UGa3 in Pm-3m, V_U⁰, 32 atoms per supercell; r2SCAN; density of electronic states g(E) within roughly 0.4 eV on either side of the Fermi level: 0.475 states/eV per atom; spin polarization near EF: -3.34 %; total spin moment ms of the cell: 2.262 Bohr magnetons; largest single-site spin moment (m_max): 2.394 Bohr magnetons
ScSi2TaO8 in I-4, V_O⁰ (site 2 of 2), 24-site supercell, all Δμ = 0 relative to the elemental phases; r2SCAN; E_f: 5.87 eV
Ti2RuNiSb2 in I-42d, (110) surface, 4.2 Å film; SevenNet-l3i5 (machine-learned potential); surface energy γ: 1.10 J/m^2
Hf2TiS2Se4 in C2/m; r2SCAN+D3(BJ); E_f: -1.57 eV atom⁻¹
Ca4AgCuN2 in Amm2, (010)-oriented surface, 5.3 Å thick layer; r2SCAN; electron work function: 3.00 eV
Rb2ThAg2Se4 in C2/m, V_Ag⁰, 27-site supercell, all Δμ = 0 relative to the elemental phases; PBEsol; E_f: 1.07 eV
ZrNbCN in P3m1; rev-vdW-DF2; density of electronic states g(E) within roughly 0.4 eV on either side of the Fermi level: 0.226 states/eV per atom
LiMgInO3 in Imm2; PBEsol; calculated Eg: 2.53 eV
FeB4 in Pnnm; PBEsol; B0: 291 GPa [experiment: bulk modulus = 252 GPa (orthorhombic Pnnm, 300 K, single crystal X-ray diffraction in diamond anvil cell)]
Ti2Al in P-62m, Ti_Al⁰, 36 atoms per supercell; HSE06; density of electronic states g(E) within roughly 0.4 eV on either side of the Fermi level: 0.422 states/eV per atom
K2S3 (potassium trisulfide) in Cmc2_1, (100)-oriented surface, 3.6 Å thick layer; PET-OMAD-S (machine-learned potential); surface energy γ: 0.30 J/m^2
Ba2SrIn2As4 in C2/m; PET-OMAD-S (machine-learned potential); E_f: -0.84 eV atom⁻¹
ZrFe2Sn in Fm-3m; HSE06; calculated Eg: 1.74 eV
PtPdTe2Se2 in Pc, neutral Pt vacancy, 24-atom cell, from the pure elements; optB86b-vdW (remark: doubtful: it includes the strain energy of another functional's geometry); E_f: 0.79 eV
In3GaBi4 in P-43m, Sn_Ga, 1/4 substitution; r2SCAN; substitution energy E_sub: -0.02 eV
TiAl3 in I4/mmm, In substituting for Al (site 3 of 5), 8.33% In; PBEsol; density of electronic states g(E) within roughly 0.4 eV on either side of the Fermi level: 0.393 states/eV per atom
NiV2O6 (nickel metavanadate) in C2/c; r2SCAN+rVV10; net magnetic moment μ: 0.22 μB per atom
Mn5Fe2Ni3 in Cmmm, (110) surface, 4.6 Å film; r2SCAN (remark: doubtful: this method may have relaxed the cell to another structure than the given one); electron work function: 4.10 eV
NaLiBe2As2 in P-3m1, (11-20)-oriented surface, 9.5 Å thick layer; LDA (remark: doubtful: it includes the strain energy of another functional's geometry); surface energy γ: 0.72 J/m^2
ZrSn2S3Se3 in P3m1, P substituting for S (site 3 of 3), 1 in 12; rVV10 (remark: doubtful: the cell isn't fully relaxed); total spin moment ms of the cell: 0.886 Bohr magnetons; largest single-site spin moment (m_max): 0.256 Bohr magnetons
Zr2Ni2GaSb in I-42d, (110)-oriented surface, 4.2 Å thick layer; HSE06; calculated smallest direct gap: 0.345 eV
Sc3Co2Pd in P4/mmm, Co_Pd⁰, 24-site supercell, all Δμ = 0 relative to the elemental phases; r2SCAN; E_f: 1.48 eV
KAl2NbO6 in C2/c, V_Nb⁰, 40-site supercell, all Δμ = 0 relative to the elemental phases; vdW-DF2 (remark: doubtful: it includes the strain energy of another functional's geometry); E_f: 14.93 eV
AuAg2GeSe4 in I-4; optB88-vdW; density of electronic states g(E) within roughly 0.4 eV on either side of the Fermi level: 0.506 states/eV per atom
Y6Rh5Cu in Cmmm, (010)-oriented surface, 7.2 Å thick layer; r2SCAN+SOC; calculated Eg: 0.00 eV
Mg3BeGe4P8 in C2; MACE-MPA-0 (machine-learned potential); cell volume per atom: 21.3 Å^3/atom
K2InTiCl6 in R-3; PBEsol; C13: 12.97 GPa; C33: 19.48 GPa; C44: 5.37 GPa; ω_max(Γ) of the simulation cell: 274.6 cm⁻¹; largest single-site spin moment (m_max): 0.833 Bohr magnetons; Hill-averaged Poisson ratio: 0.380
WRu12 in Im-3, (001)-oriented surface, 3.6 Å thick layer; PBEsol; density of electronic states g(E) within roughly 0.2 eV on either side of the Fermi level: 1.355 states/eV per atom
MnHgC4N4S4 in P1, neutral N vacancy, 28-atom cell; r2SCAN; total spin moment ms of the cell: 7 Bohr magnetons; largest single-site spin moment (m_max): 4.119 Bohr magnetons
CoCu2Pd6 in Immm; PBEsol; mean interatomic distance between copper and its 12 nearest neighbouring atoms: 2.675 Å
Zr2WMoS8 in Pmm2, V_S⁰ (next to 1 W and 2 Zr), 24 atoms per supercell; r2SCAN+D3(BJ); density of electronic states g(E) within roughly 0.4 eV on either side of the Fermi level: 0.437 states/eV per atom
FeCoPtNi in I-4m2, (100)-oriented surface, 7.3 Å thick layer; r2SCAN+rVV10; electron work function: 4.70 eV